Simulation summary

[rVV10] Ge3H12GaN (R3m): lowest q = 0 optical phonon frequency ν_opt (minus sign if imaginary) = -48.03 cm^-1
[MS0] scandium copper silicide Sc2CuSi2 (P4/mbm): ΔH_f = -0.6 eV atom⁻¹
[DFT-PBEsol] Sr2CaIn3Bi6 (C2/m), +1.5% shear strain between [001] and [010]: calculated band gap = 0.0 eV
[HISS+SOC] scandium tantalum niobium germanide Sc2TaNbGe2 (P-4m2): density of states within about 0.2 eV of the Fermi energy = 0.764 states/eV per atom
[MS2] Ta-In compound Ta3In (P4/mmm), +2.4% (100) biaxial strain: atomic volume = 19 A^3/atom
[PET-OMat-S+D3(BJ) (machine-learned potential)] CdPbAs2 (I-42d): ΔH_f = 0.1 eV atom⁻¹
[DFT-PBEsol] iron nickel selenide FeNi2Se4 (C2/m) (remark: doubtful: it relaxed to a cell whose proportions differ from the given one's by over 8%): ΔH_f = -0.3 eV atom⁻¹
[mTASK] Ga3AlP2As2 (R3m), +3% (11-20) biaxial strain, out-of-plane dimension fixed: calculated band gap = 1.8 eV
[HSEsol] barium magnesium antimonide BaMg2Sb2 (I4/mmm): atomic volume = 30 A^3/atom [lab value: BaMg2Sb2 (P-3m1): volume 31.92 Å³/atom (diffraction)]
[r2SCAN+rVV10] Ag2CdSnSTe3 (Cm) (remark: doubtful: the gap is so narrow that the bands may be inverted): electron band mass = 0.07 m_0
[rVV10] MoGeO2 (C2/m): mean distance between the germanium site and the 2 closest atoms = 2.196 Å
[r2SCAN0] cesium rubidium cadmium phosphide CsRbCd2P2 (P-3m1): calculated lowest direct band-gap energy E_dir = 1.874 eV
[DFT-PBEsol] Ga5N4As (Imm2): atomic volume = 13 A^3/atom
[DFT (LDA)] In-Sn compound InSn2 (Pnnm), fixed AuSn2 cell (remark: doubtful): density of states within about 0.2 eV of the Fermi energy = 0.583 states/eV per atom
[DFT-HSE06] Na-Hg-Bi compound Na2HgBi (Cmcm), fixed Na2AuBi cell (remark: doubtful): density of states within about 0.2 eV of the Fermi energy = 0.347 states/eV per atom
[DFT-PBEsol] KNa2Sc3Se6 (Cm): hole conductivity effective mass (directional harmonic mean) = 0.395 m_0, Voigt–Reuss–Hill shear modulus = 24.28 GPa, E_Hill = 61.66 GPa, highest Gamma-point phonon wavenumber of the calculated cell = 287.0 cm^-1, mixing energy relative to KScSe2 and NaScSe2 in the R3m structure = 10.25 meV per atom, Poisson's ratio (Voigt–Reuss–Hill average) = 0.270
[SG4] LiSrP (P-6m2) (remark: without LO-TO splitting): highest phonon wavenumber at q = 0 (without LO–TO splitting) = 440 cm^-1
[r2SCAN+rVV10] Mn2FeSi (F-43m) (remark: not the ground state): atomic volume = 12 A^3/atom
[HSEsol] Nb-Ru-Ir-Co compound NbRuIrCo (Pmmm) (remark: without LO-TO splitting): highest phonon wavenumber at q = 0 (without LO–TO splitting) = 234 cm^-1
[DFT-r2SCAN] Mn-Zn compound MnZn4 (Im-3m) (remark: not the ground state): net magnetization = 0.0 μB per atom
[MACE-MPA-0 (machine-learned potential)] Ti4SbN2S (P-6m2): Voigt–Reuss–Hill shear modulus = 93.90 GPa, E_Hill = 239.2 GPa, C11 = 298.2 GPa, C12 = 111.2 GPa, C13 = 118.4 GPa, C33 = 294.9 GPa
[DD-PBE0] monoclinic wolframite scandium orthoniobate: calculated band gap = 5.2 eV [lab value: band gap 4.8 eV (monoclinic wolframite-type, powder, UV-vis diffuse reflectance)]
[rev-vdW-DF2] SnGeSTe (Pm), -0.5% (100) biaxial strain: strain-induced change in total energy = 0.226 meV per atom, average in-plane normal stress (+ tensile, − compressive) = -0.271 GPa
[PET-OMat-S (machine-learned potential)] zirconium platinum gallium phosphide Zr2Pt2GaP (I-42d) (remark: without LO-TO splitting): highest phonon wavenumber at q = 0 (without LO–TO splitting) = 256 cm^-1
[DFT (LDA)] BaSr3H4As4 (Imm2): ΔH_f = -0.7 eV atom⁻¹
[DFT-HSE06] GdScO2 (R-3m), at 12 GPa: calculated band gap = 0.0 eV
[DFT-r2SCAN] CsTiO6Cl (P312), +1.2% (0001) biaxial strain: out-of-plane strain ε_⊥ for the (0001) orientation = -0.592 %
[DFT-r2SCAN] ZrTiZn (P4/nmm): 300 K lattice-scattering resistivity in the basal plane = 62.04 μΩ-cm, phonon resistivity ρ_ph parallel to c at room temperature = 142.0 μΩ-cm, λ = 0.816, conduction-electron mean free path at room temperature = 1.702 nm
[DFT-r2SCAN] BiSeO (I4/mmm), +1% uniaxial deformation along [001] (remark: without LO-TO splitting): highest phonon wavenumber at q = 0 (without LO–TO splitting) = 398 cm^-1
[DFT-r2SCAN] MoP (molybdenum monophosphide) (P63/mmc) (remark: without LO-TO splitting): highest phonon wavenumber at q = 0 (without LO–TO splitting) = 458 cm^-1 [lab value: MoP (P-6m2): highest zone-centre phonon 409 cm⁻¹ (single crystal, Raman at room temperature)]
[GW (G₀W₀@r2SCAN)] wurtzite zinc telluride (P63mc), strained +2.25% in shear between [0001] and [1-100]: calculated band gap = 2.5 eV [lab value: ZnTe (P63mc): band gap 2.3 eV (nanostructure, micro-photoluminescence of single nanowires at room temperature)]
[PET-OMAD-S (machine-learned potential)] ScHfN (P3m1): lowest q = 0 optical phonon frequency ν_opt (minus sign if imaginary) = 186.0 cm^-1